AlBaGeH in P3m1, with the lattice vectors of SrAlGeH by PET-MAD-S 1.6 (machine-learned potential) (remark: without LO-TO splitting) => top optical phonon 1371 cm-1; vs experimental value: unstrained AlBaGeH (P3m1): highest zone-centre phonon 1250 cm⁻¹ (powder, infrared and inelastic neutron scattering)
rock-salt SbSn in Fm-3m, ε_[001] = -0.5%, uniaxial by r2SCAN (remark: without LO-TO splitting) => top optical phonon 81 cm-1
GaInN2 in P-4m2, under biaxial strain of -2% in the (001) plane by SevenNet-0 (machine-learned potential) (remark: without LO-TO splitting) => top optical phonon 607 cm-1
GaSeTeTl in P3m1 by PET-OMAD-S+D3(BJ) (machine-learned potential) (remark: without LO-TO splitting) => top optical phonon 278 cm-1
BiLaOS2 in P4/nmm by PBE+D3(BJ) (remark: without LO-TO splitting) => top optical phonon 492 cm-1
GaIn3P4 in Amm2, +1.12% [100]/[010] shear strain by MACE-MPA-0 (machine-learned potential) (remark: without LO-TO splitting) => top optical phonon 333 cm-1
C2SiTi in P63mc by LDA (remark: without LO-TO splitting) => top optical phonon 812 cm-1
BiMn in P63/mmc by r2SCAN (remark: without LO-TO splitting) => top optical phonon 214 cm-1
CSiV2 in R-3m by PET-OMat-S (machine-learned potential) (remark: without LO-TO splitting) => top optical phonon 702 cm-1
In2AsSb in P-4m2 by PBE+D4 (remark: without LO-TO splitting) => top optical phonon 198 cm-1
PbSe2Zn in R-3m by SevenNet-0 (machine-learned potential) (remark: without LO-TO splitting) => top optical phonon 157 cm-1
Al2SSe, two-dimensional structure, strained +1% along both in-plane axes by LDA (remark: without LO-TO splitting) => top optical phonon 479 cm-1